DFT results

Calculations on ordered AlAs$_{0.75}$Sb$_{0.25}$ [Pmm2, no. 25] (at a pressure of 4.5 GPa) with GGA-PBEsol (remark: without LO-TO splitting) yield a highest zone-center phonon of 392 cm⁻¹.
Calculations on InPt$_2$W [P4/mmm, no. 123] with HSE12s+SOC (remark: without LO-TO splitting) yield a highest zone-center phonon of 158 cm⁻¹.
With PET-MAD-S 1.6 (machine-learned potential), we obtain for Sn$_2$Ti [I4/mcm, no. 140] (remark: doubtful; without LO-TO splitting) a highest zone-center phonon of 285 cm⁻¹.
With MACE-MPA-0 (machine-learned potential), we obtain for Sc2InAlN4 [R3m] (remark: without LO-TO splitting) a highest zone-center phonon of 637 cm⁻¹.
Calculations on Zn$_3$Sn$_2$O$_5$ [R3m, no. 160] with r²SCAN (remark: without LO-TO splitting) yield a highest zone-center phonon of 523 cm⁻¹.
Calculations on Co$_4$PtSc [F$\bar{4}$3m, no. 216] with r²SCAN (remark: without LO-TO splitting) yield a highest zone-center phonon of 310 cm⁻¹.
Calculations on In$_7$N$_2$P$_4$As [R3m, no. 160] (-2.25% uniaxial strain parallel to [11$\bar{2}$0]) with PET-MAD-S 1.6 (machine-learned potential) (remark: without LO-TO splitting) yield a highest zone-center phonon of 533 cm⁻¹.
With rVV10, we obtain for germanium diselenide [P6$_3$mc, no. 186] (biaxial ε$_∥$ = -1.5%, (0001) plane) (remark: without LO-TO splitting) a highest zone-center phonon of 250 cm⁻¹.
Calculations on Sr$_2$BaS$_3$ [Immm, no. 71] with GGA-PBEsol (remark: without LO-TO splitting) yield a highest zone-center phonon of 220 cm⁻¹.
With HSE06, we obtain for PtPbBiO6 [P312] (+2.4% biaxial strain in the (0001) plane, other dimensions held) (remark: without LO-TO splitting) a highest zone-center phonon of 559 cm⁻¹.
Measurements on CoSi (P213) find a highest zone-centre phonon of 423.4 cm⁻¹ (B20 cubic, single crystal, 40 K, inelastic neutron scattering). Calculations on B20 cobalt monosilicide with GGA-PBEsol (remark: without LO-TO splitting) yield a highest zone-center phonon of 441 cm⁻¹.
Calculations on ordered Sc$_{0.5}$Al$_{0.5}$N [R$\bar{3}$m, no. 166] with r²SCAN (remark: without LO-TO splitting) yield a highest zone-center phonon of 702 cm⁻¹.
Calculations on LuCsS$_2$O$_8$ [P$\bar{3}$m1, no. 164] with r²SCAN (remark: without LO-TO splitting) yield a highest zone-center phonon of 1289 cm⁻¹.
Calculations on TiHf$_2$Se$_6$ [R$\bar{3}$, no. 148] with rVV10 (remark: without LO-TO splitting) yield a highest zone-center phonon of 229 cm⁻¹.
Calculations on HfZrMoCu [F-43m] (on the lattice of HfZrMoIr) with PET-OMat-S (machine-learned potential) (remark: without LO-TO splitting) yield a highest zone-center phonon of 190 cm⁻¹.
As measured, Bi2Se3 (R-3m) has a highest zone-centre phonon of 172.5 cm⁻¹ (Raman). With GGA-PBEsol, we obtain for bismuth selenide [P$\bar{4}$2$_1$c, no. 114] (remark: without LO-TO splitting) a highest zone-center phonon of 188 cm⁻¹.
Calculations on Ge$_2$BiGaSe$_5$ [Cm, no. 8] (using the Ge$_2$BiSbSe$_5$ cell parameters) with GGA-PBEsol (remark: without LO-TO splitting) yield a highest zone-center phonon of 226 cm⁻¹.
Calculations on Sr2Ag2Al [Immm] with HSE06 (remark: without LO-TO splitting) yield a highest zone-center phonon of 215 cm⁻¹.
With r²SCAN, we obtain for CoPdNi4 [P3m1] (+2.4% uniaxial strain along [11-20], other dimensions held) (remark: without LO-TO splitting) a highest zone-center phonon of 276 cm⁻¹.
With PET-OMAD-S (machine-learned potential), we obtain for TaRhBa$_2$O$_6$ [Fm$\bar{3}$m, no. 225] (remark: without LO-TO splitting) a highest zone-center phonon of 784 cm⁻¹.
Calculations on Sr2Sb2O7 [Imma] (-0.8% biaxial strain in the (001) plane) with GGA-PBEsol (remark: without LO-TO splitting) yield a highest zone-center phonon of 760 cm⁻¹.
Calculations on Al2 Cu2 Ir1 Pt1 Ta2 [P-4m2, No. 115] with PET-MAD-S 1.6 (machine-learned potential) (remark: without LO-TO splitting) yield a highest zone-center phonon of 313 cm⁻¹.
Calculations on L21 AlRu$_2$Nb (+1% uniaxial strain parallel to [111]) with SevenNet-0 (machine-learned potential) (remark: without LO-TO splitting) yield a highest zone-center phonon of 270 cm⁻¹.
Measurements on CaSi (Cmcm) find a highest zone-centre phonon of 355.9 cm⁻¹ (film, micro-Raman at room temperature). Calculations on CrB-type calcium monosilicide with LDA (remark: without LO-TO splitting) yield a highest zone-center phonon of 389 cm⁻¹.
With r²SCAN, we obtain for BiSeO [I4/mmm, no. 139] (at a pressure of 6 GPa) (remark: without LO-TO splitting) a highest zone-center phonon of 424 cm⁻¹.
Calculations on Ir$_3$Hf [Pm$\bar{3}$m, no. 221] (under +1.5% shear between [001] and [110]) with r²SCAN (remark: without LO-TO splitting) yield a highest zone-center phonon of 177 cm⁻¹.
Calculations on GaInCa$_2$N$_2$ [P4mm, no. 99] (at a pressure of 3 GPa) with r²SCAN (remark: without LO-TO splitting) yield a highest zone-center phonon of 722 cm⁻¹.
Calculations on Al$_2$Ru$_5$Ta$_2$Ti [P4/mmm, no. 123] with GGA-PBEsol (remark: without LO-TO splitting) yield a highest zone-center phonon of 396 cm⁻¹.
With GGA-PBEsol, we obtain for monoclinic silver carbonate (biaxial ε$_∥$ = -0.75%, (010) plane) (remark: without LO-TO splitting) a highest zone-center phonon of 1497 cm⁻¹.
With MACE-MPA-0 (machine-learned potential), we obtain for GaZn$_2$SrSi [I4mm, no. 107] (remark: without LO-TO splitting) a highest zone-center phonon of 292 cm⁻¹.
Calculations on CuNa$_2$RbS$_2$ [I4/mmm, no. 139] with PBEsol+D3(BJ) (remark: without LO-TO splitting) yield a highest zone-center phonon of 452 cm⁻¹.
With PET-OMAD-S (machine-learned potential), we obtain for SrYGa [I4/mmm] (remark: without LO-TO splitting) a highest zone-center phonon of 161 cm⁻¹.